{"formula": "Mg4ZnTe5", "sg": "R3m", "xc": "vdW-DF2", "effective mass of electrons [m_0]": 0.13}
{"formula": "WTaCu2", "sg": "P-6m2", "xc": "TM", "ΔH_f [eV per atom]": 0.4}
{"formula": "Mg2Cd5STe6", "sg": "R3m, No. 160", "xc": "PBEsol", "hole effective mass (harmonic mean over directions) [m_0]": 0.229}
{"formula": "Li2SnGeSe2S2", "sg": "Cm, No. 8", "xc": "HSE06", "remark": "doubtful: the cell and its end members may not have kept one structure", "ΔH_mix relative to Li2SnGeS4 (Cm) and Li2SnGeSe4 (Cm) [meV atom⁻¹]": 0.320}
{"formula": "YNaO2", "sg": "C2/m, No. 12", "xc": "PBEsol", "remark": "doubtful: it relaxed to a cell whose proportions differ from the given one's by over 8%", "ΔH_f [eV per atom]": -2.9}
{"formula": "AlAs", "sg": "P4_2/mnm, No. 136", "case": "uniaxially strained by -3.6% along [110]", "measured": "unstrained AlAs (zinc blende, F-43m): highest zone-centre phonon 363 cm⁻¹ (Raman)", "xc": "PBEsol", "remark": "without LO-TO splitting", "highest-frequency Γ mode without LO–TO splitting [cm⁻¹]": 379}
{"formula": "TaTi2SiC4", "sg": "P3m1, No. 156", "xc": "HSEsol", "remark": "without LO-TO splitting", "highest-frequency Γ mode without LO–TO splitting [cm⁻¹]": 785}
{"formula": "Ti2Sn", "sg": "P6_3/mmc, No. 194", "case": "under biaxial strain of -3% in the (0001) plane", "measured": "unstrained Ti2Sn (P63/mmc): volume 17.81 Å³/atom (diffraction)", "xc": "r2SCAN-L", "average volume per atom [A^3/atom]": 17}
{"formula": "spinel Ge3N4", "case": "+2% strain along [001], no Poisson relaxation", "xc": "PET-OMAD-S (machine-learned potential)", "strain energy per atom [meV atom⁻¹]": 4.386, "σ (uniaxial, tension positive) [GPa]": 6.971}
{"formula": "Zr3As2O3", "sg": "Cmcm, No. 63", "xc": "r2SCAN+D3(BJ)-ATM", "ΔH_f [eV per atom]": -2.2}
{"formula": "NaK2AgO2", "sg": "I4/mmm, No. 139", "xc": "r²SCAN", "hole effective mass (harmonic mean over directions) [m_0]": 2.295}
{"formula": "NaSe", "sg": "C2/m, No. 12", "case": "lattice parameters set to NaS values", "xc": "PBEsol", "calculated lowest direct bandgap [eV]": 0.678}